First-principles data

Formula  Space group  System  Theory  Remark  Result  expt.
MoB  I41/amd  -  HSE06  without LO-TO splitting  maximum zone-center phonon frequency (no LO-TO splitting) 684 cm⁻¹  -
Bi2Te3-type indium(III) telluride  R-3m  -1.2% uniaxial strain parallel to [0001]  r²SCAN-L  -  calculated band gap 0.00 eV  unstrained In2Te3 (F-43m): band gap = 1.0 eV (298 K)
monoclinic CdBiSbF8  Cm  -  r²SCAN+D3(BJ)  -  softest optical mode frequency at q = 0 (negative if unstable) 63.90 cm⁻¹  -
orthorhombic Li4CuNF2  Immm  -  r²SCAN  -  calculated minimum direct band gap 1.528 eV  -
hexagonal TaVB4  P6/mmm  lattice fixed to that of ScVB4  LDA  -  density of states N(E) averaged over approximately E_F ± 0.2 eV 0.458 states/eV per atom  -
Ru2CoAl3  P-3m1  -  PBEsol  -  density of states N(E) averaged over approximately E_F ± 0.2 eV 0.727 states/eV per atom; Drude ħω_p (rms average over x, y and z) 5.538 eV; intraband plasma frequency ω_p (E ∥ ab) 5.603 eV; bare c-axis plasma frequency ω_p,c 5.404 eV; ρ × λ (directional average) 8.490 10⁻¹⁶ Ω m²; ρλ figure of merit for basal-plane transport 8.674 10⁻¹⁶ Ω m²  -
orthorhombic Rb2PdF3Br  Amm2  -  r²SCAN  doubtful  electron effective mass 1.56 m0  -
NaSr2AcTe2Se2  P2/m  -  PBEsol  without LO-TO splitting  maximum zone-center phonon frequency (no LO-TO splitting) 176 cm⁻¹  -
tetragonal HfCo2Cu  P4/mmm  -  PBEsol  -  density of states N(E) averaged over approximately E_F ± 0.2 eV 0.913 states/eV per atom; mean Fermi velocity ⟨v_F⟩ 2.005 10⁵ m/s; spin polarisation near the Fermi level -72.74 %; largest on-site spin moment 0.401 Bohr magnetons  -
triclinic LaY5Sc2O12  P1  -  HSE06  -  calculated band gap 6.00 eV  -
tetragonal Mn2FeAl3  P4/mmm  -  MACE-MPA-0 (machine-learned potential)  without LO-TO splitting  maximum zone-center phonon frequency (no LO-TO splitting) 322 cm⁻¹  -
rhombohedral lead hafnate  R3m  -  rSCAN  -  volume per atom 14.4 Å³ per atom  PbHfO3 (Pbam): volume = 14.12 Å³/atom (diffraction)
trigonal InGa5As6  P3m1  -  MACE-MPA-0+D3(BJ) (machine-learned potential)  without LO-TO splitting  maximum zone-center phonon frequency (no LO-TO splitting) 263 cm⁻¹  -
orthorhombic RbLi2F3  Immm  -  LDA  without LO-TO splitting  maximum zone-center phonon frequency (no LO-TO splitting) 525 cm⁻¹  -
orthorhombic ordered Zn0.75Hg0.25S0.75Se0.25  Amm2  -  PBEsol  -  transverse sound velocity v_t of the polycrystalline aggregate 2.194 km s⁻¹; Debye temperature from elastic constants 263.8 K  -
rhombohedral ScIn3Se6  R3  lattice fixed to that of ScIn3S6  HSE06  -  calculated minimum direct band gap 2.026 eV  -